First-principles data

We ran LDA on AuTlSe₂(100) surface in I4̄m2 (5.5 Å film) and found that its work function is 5.13 eV. We ran PBE+D3(BJ) on sodium thallide(110) surface in Pm3̄m (8.1 Å film) and found that its work function is 3.16 eV. We ran PBE on the (100) surface of LaAu2Si2 in I4/mmm (8.8 Å film) and found that its work function is 4.00 eV. As measured, NiSi (Pnma) has a work function of 4.84 eV. We ran LDA on nickel monosilicide(110) surface in Pmmn (4.4 Å film) and found that its work function is 5.10 eV. When Ru₂Al₃(001) surface in I4/mmm (14.2 Å film) is calculated with PBE (remark: doubtful: the k-mesh, or the interpolation on it, may be too coarse), the work function is 3.37 eV. We ran PBEsol on the (11-20) surface of PdTe2 in P-3m1 (8.1 Å film) and found that its work function is 4.74 eV. We ran WC on C₂Si(112̄0) surface in P3m1 (4.4 Å film) and found that its work function is 4.87 eV. We ran PBEsol on NiCdZnSn(112̄0) surface in P3m1 (8.4 Å film) and found that its work function is 4.37 eV. When AgCu₂Sn(100) surface in Pmmn (6.6 Å film) is calculated with PW91, the work function is 4.44 eV. We ran WC on a (100)-oriented slab of cobalt monophosphide (about 8 Å thick) and found that its work function is 4.90 eV. In the lab, WTe2 (Pmn21) shows a work function of 4.9 eV ((001) face, laser ARPES). We ran LDA on a freestanding sheet of Td-tungsten ditelluride (1 layer) and found that its work function is 4.64 eV. When MnP-type rhodium germanide(100) surface (8.5 Å film) is calculated with optB88-vdW, the work function is 4.82 eV.